rhombohedral ZnPbF6 (space group R-3), +3% [1-100] uniaxial strain by AM05 → theoretical band gap 1.9 eV
ZrMo2O8 (space group C2/m) by HSE06+D3(BJ) → theoretical band gap 4.7 eV
B2 IrAl by M06-SX → theoretical band gap 0.0 eV
trigonal Mo4S2Se5Te (space group P3m1), cell parameters taken from Ti4S2Se5Te by v2-sregTM → theoretical band gap 0.0 eV
zircon-type scandium vanadate by DD-r2SCANH → theoretical band gap 4.7 eV; vs experiment: optical gap = 3.49 eV (77 K, lowest band of the luminescence excitation spectrum)
eta-AuSn4 (space group Ccce), +1.6% [100] uniaxial strain by HSE → theoretical band gap 0.0 eV
monoclinic ZrTiSe5S (space group Pm) by HSE06+D3(BJ) → theoretical band gap 0.3 eV
rhombohedral LaZnGa2 (space group R-3m) by HSE → theoretical band gap 0.0 eV
rhombohedral InAl3N4 (space group R3m), (0001) plane strained biaxially by +1.2% by HSE → theoretical band gap 2.5 eV
orthorhombic Na2Li4PSb (space group Pmm2) by GW (G₀W₀@r2SCAN) → theoretical band gap 1.6 eV
orthorhombic In7N3As3Sb (space group Imm2), -0.8% [001] uniaxial strain by HSE → theoretical band gap 0.0 eV
rhombohedral NaAsTe2 (space group R-3m) by HSE → theoretical band gap 1.2 eV
tetragonal BaYSe2F (space group P4/mmm), (001) plane strained biaxially by -3% by HISS → theoretical band gap 2.6 eV
monoclinic CaMg2In2N4 (space group Cm) by GW (G₀W₀@r2SCAN) → theoretical band gap 1.6 eV
rhombohedral Cd3HgSb4As4 (space group R3m), (0001) plane strained biaxially by +3% by r2SCAN-L → theoretical band gap 0.0 eV
Mg2Ti4CN (space group P-3m1) by r²SCAN → theoretical band gap 0.0 eV
CdN6 (space group C2) by GGA-PBEsol → theoretical band gap 2.5 eV
tetragonal InGa3N4 (space group P-4m2), +0.75% [100] uniaxial strain by SCAN0 → theoretical band gap 2.9 eV; vs experiment: In0.25Ga0.75N (alloy, wurtzite, P63mc): band gap = 2.71 eV (film, spectroscopic ellipsometry)
orthorhombic cadmium hafnate (space group Cmcm), cell parameters taken from CaHfO3 by LDA → theoretical band gap 2.3 eV
hexagonal RbSrCO3F (space group P-6m2), cell parameters taken from KSrCO3F by HSE06@PBE → theoretical band gap 6.1 eV
hexagonal MnCoGe (space group P63/mmc), +3% uniaxial strain along [11-20] by PBEsol+SOC → theoretical band gap 0.0 eV
cubic AgSnSb (space group F-43m), ε = +2.25% along [001], all other strain components zero by r²SCAN → theoretical band gap 0.0 eV
tetragonal magnesium germanium phosphide (space group P-4m2), -1% [100] uniaxial strain by GGA-PBEsol (remark: doubtful: the gap is so narrow that the bands may be crossed or inverted) → theoretical band gap 0.1 eV; vs experiment: unstrained MgGeP2 (sphalerite, F-43m): band gap = 2.0 eV
CsRbAgSb (space group Ama2), -1.5% biaxial strain in the (001) plane by MN12-SX → theoretical band gap 1.4 eV